When ordered VGe0.75Sn0.25 (R3m, #160) is calculated with r²SCAN, the formation energy is 0.1 eV per atom.

We ran PET-OMat-S (machine-learned potential) on MgTi2Rh3 (P4/mmm) and found that its shear modulus (Hill average) is 38.95 GPa, its Young's modulus (Hill average) is 107.0 GPa, its elastic constant C11 is 167.9 GPa, its elastic constant C12 is 148.9 GPa, its elastic constant C13 is 112.6 GPa and its elastic constant C33 is 181.2 GPa.

We ran HSE on K3Ca2F7 (I4/mmm, #139) and found that its calculated smallest direct gap is 8.176 eV.

We ran MACE-MPA-0 (machine-learned potential) on ZnV2O6 (zinc metavanadate) (Amm2, #38) (+2% biaxial strain parallel to (001)) and found that its volume is 16 Å³ per atom. When unstrained ZnV2O6 (C2) is measured, the volume is 11.07 Å³/atom (diffraction).

When ordered Mg0.4Zn0.6S (R3m, #160) is calculated with PBEsol+D3, the volume is 20 Å³ per atom.

When Mo2IrNi (P4/mmm) is calculated with GGA-PBEsol, the elastic Debye temperature is 454.2 K.

When SiBr2Cl (C2/m, #12) (under an applied pressure of 2 GPa) is calculated with DD-r2SCANH, the calculated smallest direct gap is 6.982 eV.

We ran SG4 on W2Ga (Fmmm, #69) (remark: doubtful: the average over energy may be far from the value at the Fermi level itself, and can even change the other way) and found that its density of states within about 0.4 eV of the Fermi level is 0.659 states/eV per atom.

We ran GGA-PBEsol on Pb2SnSSe2 (P-3m1, #164) and found that its formation energy is -0.5 eV per atom.

We ran r²SCAN on hexagonal InFeO3 (P63/mmc) (at 3 GPa) (remark: not the ground state) and found that its largest spin moment on one atom is 3.992 μB.

We ran GGA-PBEsol on W2CoB2 (Immm) and found that its density of states within about 0.2 eV of the Fermi level is 0.479 states/eV per atom, its shear modulus (Hill average) is 226.2 GPa, its Young's modulus (Hill average) is 561.1 GPa, its Poisson's ratio (Hill average) is 0.240, its longitudinal speed of sound in a polycrystal is 6.701 km/s and its transverse speed of sound in a polycrystal is 3.917 km/s.

When CuAg (Pmmn) is calculated with r²SCAN, the bulk modulus is 125 GPa.

We ran r²SCAN on IrCuAl2 (Cmme) and found that its volume is 13 Å³ per atom.

When TiRhCuGa (F-43m) (-1.2% biaxial strain in the (111) plane) is calculated with r²SCAN, the lattice constant a is 6.018 Å, the density is 8.661 g/cm³, the mean distance to the nearest neighbour is 2.587 Å, the shortest distance from Ga to its first shell of neighbours is 2.581 Å, the longest distance from Ga to its first shell of neighbours is 2.678 Å and the strain normal to the (111) plane is 1.118 %.

When AgLaTe2 (R-3m, #166) is calculated with RPA@r2SCAN, the formation energy is -1.0 eV per atom.

When Cs2NaHgF6 (Fm-3m) (at 4 GPa) is calculated with vdW-DF-C09, the lowest optical phonon at the zone centre (negative if imaginary) is 75.64 cm⁻¹.